Formula	Symmetry	Case	experiment	Method	Remark	Result
ZrNbMo	Imma	-	-	r²SCAN	-	density of states within about 0.4 eV of the Fermi level 1.055 states/eV per atom
CoAu2CuSn4	#156	(11-20) slab, 4.1-Å-thick slab	-	GGA-PBEsol	-	density of states within about 0.2 eV of the Fermi level 0.599 states/eV per atom
tetragonal cesium perrhenate	#141	(001) slab, 7.3-Å-thick slab	-	r²SCAN	-	electron affinity 2.93 eV
Bi3SbS2Te4	#6	-	-	HISS	-	theoretical band gap 0.78 eV
HfCrN	#129	(100) slab, 4.6-Å-thick slab	-	GGA-PBEsol	doubtful	density of states within about 0.2 eV of the Fermi level 0.651 states/eV per atom; spin polarisation near the Fermi level 30.93 %; largest spin moment on one atom 1.815 μB
Cs2CaMnF6	#225	Cl at the F position (Cl_F), sublattice concentration 1/18	-	HSE	-	lattice constant a 9.007 Å; mean distance from the doped site to its 2 nearest neighbours 2.574 Å; change in volume per atom 3.993 %
MoIr3	#194	Y at the Ir position (Y_Ir), sublattice concentration 1/18	-	r²SCAN	-	density of states within about 0.4 eV of the Fermi level 0.692 states/eV per atom
HfNi3Ge2	#194	(10-10) slab, 3.5-Å-thick slab	-	r²SCAN	-	density of states within about 0.2 eV of the Fermi level 0.915 states/eV per atom
YIn15P16	#229	-	-	r²SCAN	-	density of states within about 0.4 eV of the Fermi level 0.442 states/eV per atom
Ca3AuIn3Ge2	#157	neutral Au-on-In antisite defect (Au_In), calculated in a cell of 27 atoms	-	AM05	-	density of states within about 0.4 eV of the Fermi level 0.282 states/eV per atom
Y2In3Al3N8	#81	neutral In vacancy (V_In) (site 1 of 2), calculated in a cell of 32 atoms	-	TASK	-	net spin moment of the cell 1 μB; largest spin moment on one atom 0.379 μB
blossite (copper pyrovanadate)	-	-	volume = 12.67 Å³/atom (diffraction)	r²SCAN	not the ground state	volume 12.8 Å³ per atom
NaLi2Sb	#225	(110) slab, 7.2-Å-thick slab	-	HSE	-	theoretical band gap 0.94 eV
SrRu2IrGa4	#166	neutral Ru-on-Sr antisite defect (Ru_Sr), calculated in a cell of 32 atoms	-	r²SCAN+SOC	-	density of states within about 0.4 eV of the Fermi level 0.593 states/eV per atom
Sr2Pd4AuGa3	#115	-	-	HSE	-	density of states within about 0.4 eV of the Fermi level 0.380 states/eV per atom
U2PdS4	#43	neutral S-on-Pd antisite defect (S_Pd), calculated in a cell of 28 atoms	-	GGA-PBEsol	-	theoretical gap between filled and empty levels 0.000 eV